formula, space group, case, method, remark, result, experimental value
YCrF6, R-3, "-4.5% biaxial strain in the (0001) plane, other dimensions held", HSE, -, calculated bandgap energy 5.8 eV, -
Ti4Cu, #139, -, SevenNet-l3i5 (machine-learned potential), -, lowest zone-centre optic mode frequency (negative when imaginary) 88.79 cm-1, -
SnGe2SiO8, P-4, -, r2SCAN+D3(BJ)-ATM, -, low-frequency dielectric constant 5, -
Sc2ZnAl, #123, -, GGA-PBEsol, -, ΔH_f -0.4 eV atom⁻¹, -
MgIn3O, #221, -, HSE, -, mean density of states in a window of roughly ±0.2 eV centred on E_F 0.316 states/eV per atom; elastic stiffness c11 48.79 GPa; elastic stiffness c12 49.20 GPa; elastic stiffness c44 -8.54 GPa, -
CsYTl2I6, #146, -, GW (G0W0@HSE06), -, calculated bandgap energy 5.0 eV, -
BaZn2GeSn, #107, -, HSE, -, ΔH_f -0.4 eV atom⁻¹, -
Sc2Zr2SiGe3As4, #42, -, LDA, doubtful: it includes the strain energy of another functional's geometry, mixing enthalpy with respect to P4mm ScZrGe2As2 and P4mm ScZrSi2As2 2.889 meV per atom, -
zinc-blende AlP, F-43m, -, r²SCAN, -, length of lattice vector a 5.472 Å; calculated density 2.349 g/cm^3; average nearest-neighbor distance 2.370 Å; shortest Al–neighbor distance in the first coordination shell 2.370 Å; maximum first-shell bond length around aluminum 2.370 Å, "a = 5.463 Å (cubic), density = 2.4 g/cm³ (cubic, 300 K)"
Cu4SnAs10, R3m, -, PET-OMat-S (machine-learned potential), -, bulk modulus B_0 26 GPa, -
Pd2AuZn3, #123, -, PBEsol+SOC, -, mean density of states in a window of roughly ±0.2 eV centred on E_F 0.305 states/eV per atom, -
Ba3SrSn2S8, #5, -, PET-OMat-S (machine-learned potential), -, ΔH_f -1.4 eV atom⁻¹, -
WMo2STe3Se2, #8, ε_biax = -3% in the (001) plane, r2SCAN+rVV10, -, maximum first-shell bond length around molybdenum 2.710 Å; strain perpendicular to the (001) plane 2.071 %, -
KRb3I4Br2Cl2, P1, -, GGA-PBEsol, -, shear modulus (VRH average) 3.92 GPa; E_VRH 10.41 GPa; highest Gamma-point phonon wavenumber of the calculated cell 186.9 cm-1; mixing enthalpy with respect to Cm Rb2I2BrCl and Cm K2I2BrCl 4.171 meV per atom; isotropic Poisson ratio (VRH) 0.329; longitudinal wave velocity of the polycrystalline aggregate 2.107 km/s, -
SrGaSn3, #107, -, r²SCAN, -, mean density of states in a window of roughly ±0.2 eV centred on E_F 0.363 states/eV per atom; intraband plasma frequency ω_p (isotropic average) 6.260 eV; ω_p (basal plane) 7.549 eV; c-axis unscreened plasma energy 1.893 eV; ρ × λ (directional average) 14.83 10⁻¹⁶ Ω m²; ρλ figure of merit for basal-plane transport 10.45 10⁻¹⁶ Ω m², -
K2LiInBr2Cl4, #1, -, MACE-MPA-0 (machine-learned potential), -, lowest zone-centre optic mode frequency (negative when imaginary) 32.09 cm-1, -
Ga3BP3Sb, #38, -, GGA-PBEsol, -, bulk modulus B_0 77 GPa, -
Eu2O2Se, #164, -, r²SCAN, -, cell volume per atom 19 Å³/atom, -
Al2B4As3PSb2, #8, -, r²SCAN, -, hole conductivity effective mass (directional harmonic mean) 0.251 m₀; highest Gamma-point phonon wavenumber of the calculated cell 666.3 cm-1; mixing enthalpy with respect to P3m1 AlB2P2Sb and P3m1 AlB2As2Sb -22.15 meV per atom, -
Cs2LiAlCl6, #225, using the Cs2LiScCl6 cell parameters, evGW@r2SCAN, -, calculated bandgap energy 7.4 eV, -
TiNbRu3Ga, #38, -, HSE, -, lowest zone-centre optic mode frequency (negative when imaginary) 136.0 cm-1, -
Zr4PdAu, #97, -, HSE, without LO-TO splitting, highest Γ-point phonon frequency 222 cm-1, -
Sc3CuIn2Al3, P-62m, -, LDA+SOC, doubtful: it includes the strain energy of another functional's geometry, ΔH_f -0.5 eV atom⁻¹, -
AgAlC4P2N2, Cmm2, -, AM05, -, ε_∞ (isotropic average) 2.774; mean long-wavelength refractive index 1.665, -
Mo2IrSi3, #123, ε_biax = +3% in the (110) plane, HSE03, -, cell volume per atom 14 Å³/atom, -
LaIrAl6, #123, -, LAK, -, calculated bandgap energy 0.0 eV, -
antifluorite K2O, #225, -, HSE, -, calculated E_g^dir 3.653 eV, -
BaCaMg, Imma, -, GGA-PBEsol, -, bulk modulus B_0 17 GPa, -
HgZn3S2Se2, #6, +2% [100] uniaxial strain, SOGGA, -, cell volume per atom 22 Å³/atom, -
NiCu3, #47, -, AM05, -, mean density of states in a window of roughly ±0.2 eV centred on E_F 0.540 states/eV per atom; mean Fermi velocity ⟨v_F⟩ 4.516 10⁵ m/s; energy relative to the I4/mmm phase 1.35 meV per atom, -
Sn2ZnO3, #12, -, r²SCAN, -, cell volume per atom 17 Å³/atom, -
KGaO2, I-42d, -, SevenNet-0 (machine-learned potential), -, cell volume per atom 16 Å³/atom, KGaO2 (Pbca): volume = 15.07 Å³/atom (diffraction)